Crystal & Space group & Case & experiment & Theory & Remark & Result \\
\hline
delafossite copper aluminum oxide & R-3m & -1.2% biaxial strain in the (0001) plane & unstrained CuAlO2 (R-3m): static permittivity = 9.3 (single crystal, in the basal plane, infrared reflectance and fringe fit) & DFT (PBE) & - & static dielectric constant ε0 9.6 \\
HfFeSe & F-43m & +2.4% uniaxial strain along [111] & - & rSCAN & - & density of states at the Fermi level 0.035 states/eV per atom \\
Sr3Ti2NbO9 & P4/mmm & - & - & DFT-LDA & - & volume per atom 11.9 Å³/atom \\
GaTe & - & sheet, on the lattice of GaSe & - & r2SCAN meta-GGA & - & frequency of the lowest Γ-point optical mode (negative values denote imaginary frequencies) 45.49 1/cm \\
ordered W0.5Mo0.5O3 & P21/m & - & - & r2SCAN meta-GGA & doubtful: it includes the strain energy of another functional's geometry & ΔEf -2.15 eV atom⁻¹ \\
CrFeZnTl & P4mm & - & - & SCAN & not the ground state; doubtful: it includes the strain energy of another functional's geometry & ΔEf 0.38 eV atom⁻¹ \\
zirconium silicate & F-43m & on the lattice of TiSiO4 & unstrained ZrSiO4 (I41/amd): band gap = 7.1 eV (estimate from synchrotron-excited luminescence spectra) & HSE06 hybrid DFT & - & calculated Eg 6.55 eV \\
lithium metagermanate & Cmc21 & -0.5% biaxial strain in the (010) plane & - & r2SCAN meta-GGA & - & conduction-band effective mass 0.53 m_e \\
TaVN2 & P3m1 & - & - & PET-OMat-S (machine-learned potential) & - & bulk modulus B0 222 GPa \\
CsCl-type LaMg & - & - & volume = 31.29 Å³/atom (diffraction) & r2SCAN meta-GGA & - & volume per atom 31.6 Å³/atom \\
aluminum tantalate & Cmmm & - & - & DFT (PBE) & - & calculated lowest direct bandgap 1.859 eV \\
CoNi4Si10 & R-3m & -0.75% uniaxial strain along [0001] & - & DFT (PBEsol) & - & density of states N(E) averaged over approximately EF ± 0.4 eV 0.229 states/eV per atom; total energy per atom referenced to zero strain 0.595 meV per atom; uniaxial stress σ (positive in tension) -1.990 GPa \\
LiRhAl2 & Fm-3m & - & volume = 13.35 Å³/atom (diffraction) & PET-OMat-S (machine-learned potential) & - & volume per atom 13.7 Å³/atom \\
CaMnBi2 & P4/nmm & - & ordered moment = 3.73 μB (for Mn, at 10 K, by neutron diffraction, on a powder) & DFT-LDA & not the ground state & density of states N(E) averaged over approximately EF ± 0.2 eV 0.726 states/eV per atom; spin polarization near EF -13.63 %; maximum local spin moment 3.343 Bohr magnetons \\
zinc-blende cadmium sulfide & - & +1% biaxial strain in the (001) plane & - & DFT (PBE) & - & total energy per atom referenced to zero strain 0.754 meV per atom; average of the two in-plane principal stresses (tension taken as positive) 0.462 GPa \\
Th2Sn & I4/mcm & - & - & r²SCAN+SOC & - & volume per atom 31.3 Å³/atom \\
alpha-lithium aluminate & R-3m & - & LiAlO2 (P41212): volume = 10.52 Å³/atom (diffraction) & DFT (PBEsol) & - & volume per atom 8.0 Å³/atom \\
yttrium nickel borocarbide & I4/mmm & at 9 GPa & YNi2B2C (I4/mmm) at ambient pressure: band gap = 0 eV (a metal, no gap) & DFT-LDA & - & calculated Eg 0.00 eV \\
Dy2Fe15Co2 & R-3m & - & - & DFT (PBE) & - & a 8.388 Å; unit cell dimension c 12.47 Å \\
Bi2Sb4Te9 & P-3m1 & -3% biaxial strain in the (0001) plane & - & HSE06 hybrid DFT & - & calculated Eg 0.57 eV \\
CdZnSe2 & P-4m2 & +3% biaxial strain in the (001) plane & - & r²SCAN+rVV10 & doubtful: the result may have an error that comes from the set-up or the analysis & hole effective mass (harmonic mean over directions) 0.362 m_e \\
B1 indium nitride & - & +1.5% biaxial strain in the (001) plane & - & DFT (PBEsol) & - & total energy per atom referenced to zero strain 4.824 meV per atom; average of the two in-plane principal stresses (tension taken as positive) 4.089 GPa \\
Ba2SrTi3O9 & Cmmm & -3% biaxial strain in the (001) plane & - & DFT (PBEsol) & - & conduction-band effective mass 0.55 m_e \\
Mg6LuSc & P-6m2 & - & - & DFT (PBE) & - & density of states N(E) averaged over approximately EF ± 0.2 eV 0.866 states/eV per atom \\
BaFCl & P4/nmm & - & - & GW (G₀W₀@PBE) & - & calculated Eg 7.92 eV \\
ordered MoSe0.5Te1.5 & - & atomically thin sheet, +0.5% uniaxial strain along a shortest lattice vector & - & HSE06 hybrid DFT & - & calculated Eg 1.63 eV \\
Ba3Zr2S7 & I4/mmm & -2.4% biaxial strain in the (001) plane & unstrained Ba3Zr2S7 (I4/mmm): a = 4.998, c = 25.502 Å (295 K, diffraction) & DFT (PBE) & - & a 4.903 Å; unit cell dimension c 26.10 Å; mass per unit volume 4.334 g cm⁻³; average nearest-neighbor distance 2.679 Å; shortest Zr nearest-neighbour distance 2.454 Å; maximum distance from Zr to its first-shell neighbors 2.622 Å \\
cubic barium stannate & - & +1% uniaxial strain along [001] & unstrained BaSnO3 (Pm-3m): volume = 13.87 Å³/atom (diffraction) & RPBE & - & volume per atom 15.0 Å³/atom \\
ordered Mg0.25Cd0.5Hg0.25Te & Cm & -2.4% uniaxial strain along [001] & - & PBE+D3(BJ) & - & conduction-band effective mass 0.07 m_e \\
cubic barium titanate & Pm-3m & - & BaTiO3 (tetragonal perovskite, P4mm): highest zone-centre phonon = 520 cm⁻¹ (powder, 300 K, Raman spectroscopy) & r2SCAN meta-GGA & without LO-TO splitting & highest-frequency Γ mode without LO–TO splitting 482 1/cm \\
TiTa7 & P2/m & - & - & SevenNet-0 (machine-learned potential) & - & ΔEf 0.00 eV atom⁻¹ \\
GeSc2Te4 & - & atomically thin sheet, +2.4% uniaxial strain along a shortest lattice vector & - & HSE06 hybrid DFT & - & calculated lowest direct bandgap 1.607 eV \\